* In$_{2}$Al$_{2}$S$_{5}$O(100) slab (#5), 9.1 Å slab: PBEsol ionization potential 5.6 eV
* lonsdaleite Ge(0001) slab, d$_{slab}$ = 9.9 Å, hydrogen termination: rSCAN ionization potential 4.5 eV
* coloradoite (HgTe), (110) slab, 4.6 Å slab: PBEsol ionization potential 5.0 eV [experiment: HgTe (F-43m): ionisation energy = 5.5 eV (photoelectric threshold)]
* zinc-blende InP(110) slab (#216), 16.8 Å slab: HSE06@PBE ionization potential 5.6 eV [experiment: ionisation energy = 5.68 eV (single crystal, (110) face, photoelectric threshold)]
* 3R-WS$_{2}$ (#160), two-dimensional crystal, 4-layer: optB88-vdW (remark: doubtful) ionization potential 5.1 eV [experiment: WS2 (R3m): ionisation energy = 5.74 eV (film, 1 layer)]
* Ga$_{2}$Al$_{3}$P$_{2}$As$_{3}$(100) slab (#44), 8.0 Å slab: PBEsol ionization potential 5.4 eV
* GeSb2S2Te2 (R3m), sheet, 1 layer: PBE (remark: doubtful) ionization potential 5.2 eV
* AlBN2 (P3m1), (11-20) surface, 10.0 Å film: r2SCAN ionization potential 5.2 eV
* In$_{2}$NAs(11$\bar{2}$0) slab (#160), 7.7 Å slab: PBEsol ionization potential 4.8 eV
* wurtzite GaAs(11$\bar{2}$0) slab (#186), 10.0 Å slab: HSE06 ionization potential 5.5 eV [experiment: GaAs (F-43m): ionisation energy = 5.4 eV]
* Si$_{2}$CGe(11$\bar{2}$0) slab (#156), 8.7 Å slab: r2SCAN ionization potential 4.6 eV
* rhombohedral Bi2Se3 (R-3m), sheet, 2 layers: PBE0@PBE ionization potential 6.1 eV
* ordered GeSe$_{0.5}$Te$_{0.5}$ (#11), two-dimensional crystal, 2-layer: HSE06@PBE (remark: doubtful: the cells may differ in a second way, such as a distortion that only some of them made, so their differences needn't come from the stated change) ionization potential 4.3 eV
* ordered PbS$_{0.5}$Se$_{0.5}$(100) slab (#129), 4.2 Å slab: r2SCAN ionization potential 5.0 eV
* CdSnTe$_{3}$(11$\bar{2}$0) slab (#160), 4.4 Å slab: PBE ionization potential 5.0 eV
* Cs$_{2}$TeI$_{6}$(111) slab (#225), 13.4 Å slab: PBE ionization potential 5.8 eV